formula	space group	case	theory	result	experiment
C14 HfAl2	P63/mmc	+0.8% biaxial strain in the (0001) plane	r2SCAN+rVV10	computed band gap 0.00 eV	-
zinc-blende InP	-	-1.2% biaxial strain in the (001) plane	SevenNet-l3i5+D3(BJ) (machine-learned potential)	volume 25.2 A^3/atom	unstrained InP (F-43m): volume = 25.03 Å³/atom (diffraction)